## cubic gold (space group Fm-3m, No. 225), biaxially strained by +1.5% in the (111) plane
DFT-LDA results
volume: 17 Å³ per atom
expt.: unstrained Au (Fm-3m): volume 16.96 Å³/atom (diffraction)

## cubic InNaCs2H6 (space group Fm-3m, No. 225)
OFR2 results
volume: 17 Å³ per atom

## tetragonal AlInLi2Se4 (space group I-4, No. 82)
vdW-DF2 results
volume: 27 Å³ per atom

## monoclinic Zn2Li2AsP (space group Cm, No. 8)
r2SCAN+D3(BJ)-ATM results
volume: 15 Å³ per atom

## orthorhombic GaInS3 (space group Cmc21, No. 36), [100] axis strained uniaxially by -2%
r2SCAN+D3(BJ) results
volume: 22 Å³ per atom

## tetragonal Ga6NbTi (space group P4/mmm, No. 123)
vdW-DF3-opt1 results
volume: 15 Å³ per atom

## tetragonal Hg2GeSiAs4 (space group I-4, No. 82), [001] axis strained uniaxially by -2%
B1WC results
volume: 24 Å³ per atom

## trigonal In3AsSb2 (space group P-3m1, No. 164)
r2SCAN meta-GGA results
volume: 26 Å³ per atom

## tetragonal Al4GaN2As3 (space group I-4m2, No. 119)
DFT (PBEsol) results
volume: 17 Å³ per atom

## L12 Cu3Al (space group Pm-3m)
DFT (PBEsol) results
volume: 12 Å³ per atom

## hexagonal GaInPd2Ti2 (space group P-6m2, No. 187)
DFT (PBEsol) results
volume: 16 Å³ per atom

## orthorhombic Pd4Ba4Te3Se (space group Imm2, No. 44), biaxially strained by +2% in the (010) plane
PET-OMat-S (machine-learned potential) results
volume: 30 Å³ per atom